Computed values

Hf4Zr16O37S [P1] by r²SCAN → average volume per atom 12 Å³/atom
La2BiInO7 [P4122] by r²SCAN → self-trapped hole (STH) binding energy 0.41 eV, separation between the STH level and the top of the valence band 1.08 eV
Bi3FeO7 [P21] by r2SCAN+U+rVV10 → average volume per atom 14 Å³/atom
Ba3SiTe5 [P4/ncc] by SCAN → magnetic moment per atom 0.0 μB/atom
Ca3WO6 [R-3] by G₀W₀@r2SCAN → calculated QP gap at the G0W0 level 5.58 eV [experiment: Ca3WO6 (P21/c): band gap = 3.6 eV (powder, diffuse reflectance)]
NiAl2GeO6 [R3] by r2SCAN+U → calculated minimum direct band gap 4.11 eV
GeSiTe2 [P63mc] by r²SCAN → formation enthalpy 0.0 eV/atom
Mo3Pt2N [P4132] by r²SCAN → shear elastic modulus 141 GPa, Young's modulus E 369 GPa